First-principles data

We ran r²SCAN on NiSi2 (space group #139) and found that its D(E_F) is 0.467 states/eV per atom, its mean magnitude of the group velocity on the Fermi surface is 7.163 10⁵ m/s and its E − E_fluorite is 452.1 meV per atom.
We ran PBE+D3(BJ) on 3R-WS2 (space group R3m) (-1.5% biaxial strain in the (0001) plane) (remark: without LO-TO splitting) and found that its ω_max(Γ) is 438 cm-1. Experimentally, WS2 (P63/mmc) has a highest zone-centre phonon of 438 cm⁻¹ (at 300 K, by infrared reflectance, on a pressed pellet).
When InGa4AlP6 (space group R3) (+2% biaxial strain in the (0001) plane) is calculated with MACE-MPA-0 (machine-learned potential), the V/N is 22.5 Å³/atom.
We ran MACE-MPA-0 (machine-learned potential) on CoPd3Ni2 (space group #38) ((001) plane strained biaxially by +1%) and found that its V/N is 13.6 Å³/atom.
We ran MACE-MPA-0 (machine-learned potential) on AlBN2 (space group #156) ((0001) plane strained biaxially by -2.4%) and found that its V/N is 7.9 Å³/atom.
When Ca3InCoO6 (space group #167) is calculated with PBE+U, the cell length a is 9.199 Å and the lattice parameter c is 10.94 Å.
We ran LDA on ordered Na0.5Li0.5TaO3 (space group #146) and found that its calculated smallest direct gap is 3.164 eV.
When GaTaC2 (space group #160) is calculated with GGA-PBE, the m_h* (harmonic average over directions) is 1.575 m_0, the G_VRH is 65.23 GPa, the Young's modulus E in the Hill approximation is 172.2 GPa, the elastic constant C11 is 287.0 GPa and the elastic constant C12 is 120.0 GPa.
When 4H-C is calculated with rev-vdW-DF2, the bulk elastic modulus is 430 GPa. In experiments on C (diamond, Fd-3m), the bulk modulus is 442 GPa (isothermal).
We ran r²SCAN on NiAs-type PtSn (space group P63/mmc) (+1% uniaxial strain along [11-20]) and found that its calculated E_g is 0.00 eV. In the lab, unstrained PtSn (B8_1, P63/mmc) shows a band gap of 0 eV (a metal, no gap).
We ran GGA-PBE on ordered PtNiGe0.5Si1.5 (space group #6) (uniaxial strain ∥ [010]: +0.5%) and found that its density of states N(E) averaged over approximately E_F ± 0.2 eV is 0.241 states/eV per atom.
When Al3PAs2 (space group I-4m2) (+3.6% uniaxial strain along [001], other dimensions held) is calculated with HSE06@PBE, the calculated smallest direct gap is 2.521 eV.
When a sheet of PbSnCl4 (+4% uniaxial strain along a shortest lattice vector) is calculated with GGA-PBE, the cell length a is 4.512 Å, the length of lattice vector b is 7.433 Å, the mean nearest-neighbour (NN) spacing is 2.901 Å, the thickness t measured between outermost atomic centres is 2.914 Å, the shortest Sn nearest-neighbour distance is 2.878 Å and the largest Sn–ligand distance in the first coordination shell is 2.924 Å.
When W4CoCu (space group #166) is calculated with PET-OMat-S (machine-learned potential), the V/N is 16.1 Å³/atom.
When Al3B5N8 (space group #25) (under 2 GPa) is calculated with rev-vdW-DF2, the cell length a is 5.442 Å, the length of lattice vector b is 5.956 Å, the lattice parameter c is 4.820 Å, the density is 2.626 g/cc, the mean nearest-neighbour (NN) spacing is 1.516 Å and the shortest B nearest-neighbour distance is 1.385 Å.
When AuGaSeTe (space group P-6m2) (on the lattice of InGaSeTe) is calculated with PBE+D3(BJ), the mean nearest-neighbour (NN) spacing is 2.522 Å and the average of the 4 shortest interatomic distances from the Au site is 2.571 Å.
When ordered ZnSe0.5Te0.5 (space group #156) is calculated with r²SCAN (remark: without LO-TO splitting), the ω_max(Γ) is 209 cm-1.
When rock-salt RbF (space group Fm-3m) (-3% biaxial strain in the (110) plane, other dimensions held) is calculated with PBE+D4 (remark: doubtful), the m_h* (harmonic average over directions) is 2.668 m_0.
When MgCd4O5 (space group I-4) is calculated with RPBE, the m_h* (harmonic average over directions) is 0.325 m_0.
When VTiSi2 (space group #65) (uniaxial [001] strain of +3%, laterally clamped) is calculated with r²SCAN, the mean nearest-neighbour (NN) spacing is 2.551 Å, the shortest Si nearest-neighbour distance is 2.522 Å and the largest Si–ligand distance in the first coordination shell is 2.905 Å.
When TiNbWN3 (space group #6) is calculated with MACE-MPA-0 (machine-learned potential), the V/N is 10.1 Å³/atom.
We ran GGA-PBEsol on Li2AuSb (space group F-43m) (+0.8% uniaxial strain along [111]) and found that its density of states N(E) averaged over approximately E_F ± 0.2 eV is 0.082 states/eV per atom, its strain-induced change in total energy is 0.347 meV per atom and its uniaxial stress (tension positive) is 0.933 GPa.
When Ga4Al3As7 (space group #8) ((100) plane strained biaxially by +2.4%) is calculated with LDA, the m_h* (harmonic average over directions) is 0.115 m_0, the strain-induced change in total energy is 12.81 meV per atom and the average in-plane stress (tensile positive) is 3.682 GPa.
When LuBi2 (space group #64) is calculated with MACE-MPA-0 (machine-learned potential) (remark: without LO-TO splitting), the ω_max(Γ) is 92 cm-1.